Simulation summary

Q: What does r²SCANh give for In₅AlP₆ (#6)?
A: The theoretical minimum direct energy gap is 1.883 eV.

Task: estimate the WC result for K₃BAs₂ (#15).
Answer: theoretical minimum direct energy gap 1.712 eV

Q: What does DFT-LDA give for wurtzite gallium arsenide (#186) ((112̄0) in-plane biaxial strain of -3%)?
A: The theoretical minimum direct energy gap is 0.418 eV.
In the lab, unstrained GaAs (zincblende, F-43m) shows a band gap of 1.42 eV (300 K, spectroscopic ellipsometry).

Q: What does DFT-LDA give for chlorotrifluoromethane (CClF₃) (#36)?
A: The theoretical minimum direct energy gap is 6.625 eV.

Task: estimate the EV93 result for Mg₇S₂Se₂Te₃ (#160) (ε_biax = -2.25% in the (112̄0) plane, all other strains zero).
Answer: theoretical minimum direct energy gap 2.271 eV

Task: estimate the GW (G0W0@HSE06) result for ScPbIO₆ (#149) (lattice fixed to that of GaPbIO₆).
Answer: theoretical minimum direct energy gap 4.759 eV

Q: What does GW (G0W0@HSE06) give for NaScS₂ (#166) (uniaxial strain ε = -1.5% along [112̄0])?
A: The theoretical minimum direct energy gap is 4.651 eV.

Task: estimate the rSCAN result for tin(II) bromide (SnBr₂) (#62) (uniaxial strain ε = +3% along [001]).
Answer: theoretical minimum direct energy gap 2.693 eV
When unstrained SnBr2 (Pnma) is measured, the band gap is 3.4 eV.

Task: estimate the r²SCAN result for Ba₃La₄O₉ (#146).
Answer: theoretical minimum direct energy gap 3.382 eV

Q: What does HISS+SOC give for Cd2HfZrN4 (P2/m) (on the lattice of Mg2HfZrN4)?
A: The theoretical minimum direct energy gap is 3.791 eV, the arithmetic mean of the Voigt and Reuss shear moduli is 135.6 GPa, the Hill Young's modulus E_H is 357.8 GPa, the polycrystalline Poisson's ratio ν (Hill average) is 0.319, the longitudinal sound velocity v_l (polycrystalline) is 7.073 km/s and the polycrystalline transverse sound velocity is 3.647 km/s.

Task: estimate the DFT-LDA result for Ge₄SOTe₂ (#42).
Answer: theoretical minimum direct energy gap 0.541 eV

Task: estimate the GGA-PBEsol result for TeSe₃O (#1) (uniaxial ε_[010] = +4.5%, ε_⊥ = 0).
Answer: theoretical minimum direct energy gap 1.148 eV